Simulation summary

- AsSe$_3$Tl$_3$ in R3m, rhombohedral: PET-OMAD-S (machine-learned potential) volume 28 A^3/atom; vs observed: volume = 28.50 Å³/atom (diffraction)
- LiNa$_2$S$_4$Ta in P$\bar{4}$2m, tetragonal, +2% uniaxial strain along [100]: DFT (r2SCAN) volume 37 A^3/atom
- InGa3As4 in Pmm2, +0.5% biaxial strain in the (010) plane: DFT (PBEsol) volume 24 A^3/atom
- ordered SnS$_{0.4}$Se$_{0.4}$Te$_{0.2}$ in R3m, rhombohedral, +1.2% biaxial strain in the (10-10) plane: DFT (PBEsol) volume 26 A^3/atom
- zinc blende MgSe, +2.4% biaxial strain in the (111) plane: DFT (PBEsol) volume 27 A^3/atom
- ordered K$_{0.5}$Na$_{0.5}$Mg$_{0.25}$Zn$_{0.75}$P in Fmm2, orthorhombic, +1% uniaxial strain along [100]: DFT (PBEsol) volume 21 A^3/atom
- BCoLaN in P4/nmm, tetragonal: DFT (PBEsol) volume 12 A^3/atom
- AlNiSc$_2$ in P4/mmm, tetragonal: hybrid DFT (HSE06) volume 18 A^3/atom
- AlB2-type WB2 in P6/mmm: DFT (r2SCAN) volume 9 A^3/atom; vs observed: volume = 8.03 Å³/atom (diffraction)
- VMnGa in I4mm, +0.75% uniaxial strain along [001]: DFT (PBEsol) volume 12 A^3/atom
- Hf2SnN in R-3m: HISS volume 17 A^3/atom
- NbS$_4$W in P2/m, monoclinic: HSE06+D3(BJ) volume 17 A^3/atom
- In2Ga2NAs3 in Cm: hybrid DFT (HSE06) volume 22 A^3/atom
- HfNiP in P$\bar{6}$m2, hexagonal, +1.2% biaxial strain in the (0001) plane: r2SCAN+SOC volume 15 A^3/atom
- ordered Cd$_{0.75}$Zn$_{0.25}$S$_{0.25}$Te$_{0.75}$ in P3m1, trigonal: r2SCAN+SOC volume 31 A^3/atom
- Cd2ZnSe3 in Imm2: DFT (r2SCAN) volume 27 A^3/atom